Simulation summary

compound, space group, system, functional, remark, result, measured
Au2Hf3Zr4N6(0001) surface, R-3m, slab: large, RPBE, -, RPBE-calculated fluorine adsorption energy ΔE_F* 0.33 eV, -
Be27PoS26(10-10) surface, P3m1, -, r²SCAN, -, specific surface energy 0.90 J/m2, -
KAg3Au2, P6/mmm, -, r²SCAN, -, ρ_calc 9.64 g/cc; energy relative to the most stable decomposition products 34 meV atom⁻¹; density of states at the Fermi level 0.23 per eV per atom, -
NaCuZnSiS4, I-4, -, r²SCAN, -, calculated energy gap 2.29 eV, -
Ag2MgO4, I4_1/a, -, r²SCAN, -, ε_STH − ε_VBM 0.85 eV; EST (hole) 0.42 eV, -
CsY3Te4, R-3m, -, GGA-PBEsol, -, shear modulus G 19 GPa; elastic modulus 49 GPa, -
Hf2Pt2AlSb, I-42d, "neutral vacant Pt site, platinum chemical potential at its upper limit", r²SCAN, -, formation energy 4.18 eV, -
SrSc4Ru3Sb, P4/nmm, -, r²SCAN, -, average volume per atom 21.0 Å³/atom, -
antiferroelectric orthorhombic lead hafnate, -, -, DD-r2SCANH with spin-orbit coupling, -, calculated energy gap 4.07 eV, "band gap 3.4 eV (perovskite, optical measurement)"
TlBa2ReO6, I4/m, -, r²SCAN, -, average volume per atom 16.5 Å³/atom, -
Tl2GeO3(100) surface, P-1, -, r²SCAN, -, specific surface energy 0.23 J/m2, -
CuAsSe2, Pca2_1, -, r2SCAN+rVV10, -, enthalpy of formation -0.10 eV per atom, "CuAsSe2 (phase not stated): formation enthalpy -73.8 kJ/mol (298 K, EMF)"
K2HF, R-3m, -, r²SCAN, -, shear modulus G 14 GPa; elastic modulus 36 GPa, -
Y2C2Te, C2/m, -, r2SCAN+rVV10, -, calculated energy gap 0.00 eV, -
CuTi10N8, P1, -, r²SCAN, -, enthalpy of formation -1.56 eV per atom, -
Cd2ZnBeS4, I-4, (103) surface, r2SCAN+rVV10, -, specific surface energy 0.83 J/m2, -
Na3SbO(101) surface, Cmc2_1, -, r2SCAN+rVV10, may be polar, specific surface energy 0.45 J/m2, -
AgAu2, Immm, dilute Sm impurity, r²SCAN, -, ΔH_sol(Sm on Ag site) -2.08 eV; ΔH_sol(Sm on Ag site) at saturation 1.02 eV; ΔV per Sm-for-Ag substitution 11.8 Å^3; Sm–vacancy binding energy for Sm on the Ag site 0.35 eV, -
Ba2La5As4S3, I4/mmm, -, r²SCAN, -, enthalpy of formation -2.08 eV per atom, -
Ba7OTe6, R-3, -, r2SCAN+rVV10, -, enthalpy of formation -2.09 eV per atom, -
Ag2W2O7 (silver ditungstate), Fd-3m, -, r2SCAN+U, the crystal is unstable, decomposition energy per O2 released -1.78 eV per molecule, -
stannite Cu2HgGeTe4, I-42m, -, r²SCAN, -, ρ_calc 6.59 g/cc; energy relative to the most stable decomposition products 1 meV atom⁻¹; E_coh 2.80 eV per atom; density of states at the Fermi level 0.03 per eV per atom, "density 6.743 g/cm³ (tetragonal, calculated from X-ray cell)"
Li7Nb9O18, P63/mmc, -, r²SCAN, -, calculated energy gap 0.00 eV, -
Cu17ZnP9, I-4m2, (411) surface, r²SCAN, -, specific surface energy 0.93 J/m2, -
Mo2SiO6, Pbcn, (310) surface, r²SCAN, -, specific surface energy 1.57 J/m2, -
ordered Na0.5Li0.5SnN(110) surface, Pmn2_1, -, r2SCAN+rVV10, -, ionization potential 3.60 eV, -
Sr2Nb2O5N, P4/nbm, -, r²SCAN, -, surface energy γ of the lowest-energy face in its most stable termination 0.89 J/m2; work function ϕ of the energetically favoured termination of the easiest-to-form crystal face 1.47 eV, -
Cu2MgGeO4, P2/m, -, HSE, -, average volume per atom 10.9 Å³/atom, -
Ba2ZnO2Te, P4/mmm, -, HSE, -, average volume per atom 22.1 Å³/atom, -
LiCu3BeSi2SeS6(111) surface, Cc, -, r²SCAN, may be polar, specific surface energy 0.46 J/m2, -
G-phase Nb6Ni16Si7, -, -, r²SCAN, -, shear modulus G 121 GPa; elastic modulus 311 GPa, -
Tl2TiO3, Cmc2_1, -, HSEsol, -, calculated direct band gap 3.14 eV; calculated SOC-corrected band gap 2.52 eV; ρ_calc 8.30 g/cc; energy relative to the most stable decomposition products 88 meV atom⁻¹, -